Calculated properties

1. zinc-blende AlP in F-43m, -0.5% biaxial strain in the (001) plane: DFT (PBEsol) hole effective mass (harmonic mean over directions) 0.345 m0, elastic strain energy 0.428 meV atom⁻¹, average in-plane normal stress (+ tensile, − compressive) -0.636 GPa
2. HfNbC2 in P4/mmm: r2SCAN meta-GGA frequency of the lowest Γ-point optical mode (negative values denote imaginary frequencies) 188.1 cm^-1
3. dhcp Ag: DFT (PBEsol) phonon-limited in-plane resistivity ρab at 300 K 1.913 micro-ohm cm, phonon-limited resistivity along the c axis at 300 K 1.774 micro-ohm cm, λ 0.136, electron mean free path at 300 K 47.26 nm [measured: Ag (Fm-3m): resistivity = 1.6 μΩ cm (300 K), resistivity = 1.587 μΩ cm (polycrystal, 293 K, handbook value), electron–phonon coupling constant = 0.13 (recommended thermodynamic lambda)]
4. Au in #225: DFT (PBE) V/N 18.3 Å³ per atom [measured: volume = 16.96 Å³/atom (diffraction)]